DFT results

Calculations on PbTiAs2O8 in C2/m with PBEsol yield a calculated min. direct gap of 2.339 eV.
Calculations on In₂Sc₂La₂O in I4/mmm, tetragonal with HSEsol yield a calculated band-gap energy of 0.00 eV.
With PBEsol, we obtain for Sc₄Ba₃O₉ in R3̄, rhombohedral (-3% biaxial strain in (0001), no Poisson relaxation) an E_strained − E_unstrained of 28.56 meV per atom and an average in-plane stress (tensile positive) of -11.16 GPa.
Calculations on TiVO3 in R3c with TPSS (remark: not the ground state) yield a largest single-site spin moment (m_max) of 1.850 μB.
Calculations on Sb₇O₅F₁₁ in C2, monoclinic (under 7.5 GPa) with evGW0@r2SCAN yield a calculated band-gap energy of 5.52 eV.
With PBEsol, we obtain for Pd₃Ba₂O₅ in Cmmm, orthorhombic a DOS within ~0.2 eV of EF of 0.604 states/eV per atom.
Calculations on anatase titania in I4₁/amd, tetragonal ((001) plane strained biaxially by -2%) with PBEsol (remark: without LO-TO splitting) yield a highest phonon wavenumber at q = 0 (without LO–TO splitting) of 669 1/cm. Measurements on unstrained TiO2 (anatase, I41/amd) find a highest zone-centre phonon of 639 cm⁻¹ (powder, Raman).
Calculations on AlGaTe3 in Pmm2 with PET-OMAD-S (machine-learned potential) yield a lowest zone-center optical phonon frequency (negative if imaginary) of 29.63 1/cm.
Calculations on Hf4Zn2Ga5 in P2/m with HSE06 yield a formation energy of -0.39 eV per atom.
Calculations on Pt₂SSeTe₂ in R3m, rhombohedral with LDA yield a V/N of 21.0 A^3/atom.
With rev-vdW-DF2, we obtain for Sn₅SSe₅Te₄ in P3m1, trigonal a V/N of 28.1 A^3/atom.
With r2SCAN, we obtain for Ni₇W in P6̄m2, hexagonal (uniaxially strained by -1.5% along [11̄00]) a V/N of 11.0 A^3/atom.